Calculations on Cs3RbO4 in C2, no. 5 with HSE06 yield a calculated band gap of 3.36 eV.
Calculations on Mo in Cccm, no. 66 with SOGGA yield a calculated band gap of 0.00 eV. Measurements on Mo (Im-3m) find a band gap of 0 eV (a metal, no gap).
With r²SCAN+SOC, we obtain for AuCuSn in Imm2, no. 44 a calculated band gap of 0.00 eV.
Calculations on AuAgCl6 in P312, no. 149 (under +3.38% shear between [0001] and [1-100]) with GLLB-SC yield a calculated band gap of 0.49 eV.
Calculations on Sr2Se3 in I41md, no. 109 (under 3 GPa) with GGA-PBEsol (remark: doubtful: the gap is so narrow that the bands may be crossed or inverted) yield a calculated band gap of 0.07 eV.
Calculations on NaGeSb in P63mc, no. 186 (+1% (0001) biaxial strain) with evGW0@r²SCAN yield a calculated band gap of 0.47 eV.
Calculations on Ti3Ta3C4Si2 in P3m1, no. 156 with GGA-PBEsol yield a calculated band gap of 0.00 eV.
With HSE06, we obtain for AgSn2 in P63/mmc, no. 194 a calculated band gap of 0.00 eV.
Calculations on Sr3LaO4 in C2/m, no. 12 with r²SCAN yield a calculated band gap of 0.00 eV.
Calculations on La2SeS3 in Imm2, no. 44 with HSE06 yield a calculated band gap of 2.48 eV.
Calculations on In4GaPSb4 in R3m, no. 160 with HSE06 yield a calculated band gap of 0.00 eV.
With r²SCAN+SOC, we obtain for 9R-BaRuO3 (-3.6% strain along [11-20], no Poisson relaxation) a calculated band gap of 0.00 eV.
Calculations on NbPt2S3Se3 in Cm, no. 8 with r²SCAN+D3(BJ)-ATM+SOC yield a calculated band gap of 0.00 eV.
Calculations on MoZn4 in Im-3m, no. 229 with HSE06 yield a calculated band gap of 0.00 eV.
Calculations on NaGdSe2 in R-3m, no. 166 (-0.8% (0001) biaxial strain) with PBEsol0 yield a calculated band gap of 2.85 eV.
With GW (G0W0 from HSE06), we obtain for KInCl3 in R3, no. 146 (-1% (0001) biaxial strain) a calculated band gap of 4.48 eV.
Calculations on NaN3 in I4/mcm, no. 140 with vdW-DF-cx yield a calculated band gap of 3.51 eV.
Calculations on solid hydrogen peroxide (HO) (+1.6% (110) biaxial strain) with DD-r²SCANH yield a calculated band gap of 10.56 eV.
Calculations on KCaCO3F in P-6m2 with rSCAN yield a calculated band gap of 4.82 eV.
Calculations on NbN in I41md, no. 109 (under biaxial strain of +2.4% in the (001) plane, other dimensions fixed) with PBEsol+DMFT yield a calculated band gap of 0.66 eV. Experimentally, unstrained NbN (phase not stated) has a band gap of 0 eV (a metal, no gap).
Calculations on KMg4Sb3 in P4/mmm, no. 123 (under 2 GPa) with HSE06 yield a calculated band gap of 1.01 eV.
Calculations on LaPdAs in P63/mmc, no. 194 with rev-vdW-DF2 yield a calculated band gap of 0.00 eV.
Calculations on NaBaSF in P4/nmm, no. 129 with DD-PBE0 yield a calculated band gap of 5.31 eV.
With r²SCAN+rVV10, we obtain for V2AlC MAX phase a calculated band gap of 0.00 eV. In the lab, it shows a band gap of 0 eV (MAX phase, a metal, no gap).
With r²SCAN-L, we obtain for Cu3Ti-type Cu3Sn (+0.8% (001) biaxial strain) a calculated band gap of 0.00 eV. Measurements on unstrained Cu3Sn (phase not stated) find a band gap of 0 eV (a metal, no gap).
With B3PW91, we obtain for baddeleyite-type TiO2 in P21/c, no. 14 (+3% (001) biaxial strain) a calculated band gap of 4.09 eV. Experiment gives unstrained TiO2 (phase not stated) a band gap of 3.05 eV (above 800 K).
Calculations on CsInBr3 in Fm-3m, no. 225 (using the CsInCl3 cell parameters) with GGA-PBEsol yield a calculated band gap of 0.00 eV.
With r²SCAN, we obtain for Ca5Bi2O2 in P4/mmm, no. 123 a calculated band gap of 1.01 eV.
With HSE06, we obtain for Ti3Pt3Ge2Sn in I-4m2, no. 119 a calculated band gap of 1.45 eV.
Calculations on PbSi3 in P3m1, no. 156 (using the SnSi3 cell parameters) with HSE06 yield a calculated band gap of 0.00 eV.
Calculations on Hf3ZrSe8 in P-3m1, no. 164 (under 2 GPa) with LDA (remark: doubtful: the gap is so narrow that the bands may be crossed or inverted) yield a calculated band gap of 0.04 eV.
With r²SCAN, we obtain for La2AgSi3 in P-6m2, no. 187 a calculated band gap of 0.00 eV.